DFT results

orthorhombic FeNi₂Pd₆ (space group Fmmm) by r2SCAN → normalized volume derivative of the magnetic moment, (V/M)(dM/dV) 0.13, inverse volume compressibility 185 GPa
hexagonal Ca₃Mg₂Pd₃ (space group P6₃/mcm) by r2SCAN → reflectance at 450 nm 45 %, reflectance at 550 nm 68 %, reflectance at 633 nm 75 %, reflectance at 650 nm 75 %
WMoSe2S2 (space group P-6m2) by r²SCAN+rVV10 → n(S 3p) per atom summed over filled states 4.3, DOS-weighted average of E − E_VBM over occupied S 3p states -4.30 eV
Ba8As5F (space group I-4) by r²SCAN+rVV10 → nearest-neighbour Ba–F distance 3.16 Å, nearest-neighbour Ba–As distance 3.19 Å
rhombohedral Ir₂AgSn₄ (space group R3̄m) by r2SCAN → resistivity–mean free path product along the worst axis 40.8 ×10⁻¹⁶ Ω m²
rhombohedral KTl₂NdI₆ (space group R3) by r²SCAN+rVV10 shifted to the HSE06 gap → static refractive index n(0) 2.05, high-frequency dielectric constant ε∞ 4.19, RI at 589 nm 2.15, long-wavelength birefringence 0.039, birefringence (λ = 589 nm) 0.051, Abbe number 14
Pd6Ag5As (space group Immm) by r2SCAN → plasma frequency 4.28 eV, RMS Fermi velocity 6.48 ×10⁵ m/s, interconnect figure of merit ρλ 18.2 ×10⁻¹⁶ Ω m², smallest intraband plasma frequency 3.92 eV, ħω_p (max) 4.68 eV, resistivity scaling figure of merit ρλ for the best axis 15.4 ×10⁻¹⁶ Ω m²
CaZn2Ga2 (space group I4/mmm) by r2SCAN → interband part of Im ε(ω) at a photon energy of 0.5 eV 21, interband part of Im ε(ω) at a photon energy of 0.75 eV 23, interband part of Im ε(ω) at a photon energy of 1 eV 16, interband part of Im ε(ω) at a photon energy of 1.25 eV 14, interband part of Im ε(ω) at a photon energy of 1.5 eV 20, interband part of Im ε(ω) at a photon energy of 2 eV 15
orthorhombic Sr₂RhZn₃ (space group Pmm2) by r2SCAN → Sr 4d contribution to N(EF) in states per eV per Sr atom 0.44, Rh 4d contribution to N(EF) in states per eV per Rh atom 0.37, Zn 3d contribution to N(EF) in states per eV per Zn atom 0.008
monoclinic C₈H₁₆O₅Sn (space group C2/c) by r²SCAN+rVV10 → me*[010] 16 mₑ
orthorhombic Fe₃Ni₃Pt₂ (space group Pmmm) by r2SCAN → mean atomic volume 12.4 A^3/atom
orthorhombic CaH₄C₄O₆ (calcium tartrate) (space group C222₁) by r2SCAN → mean atomic volume 9.1 A^3/atom [measured: volume = 9.19 Å³/atom (298 K, diffraction)]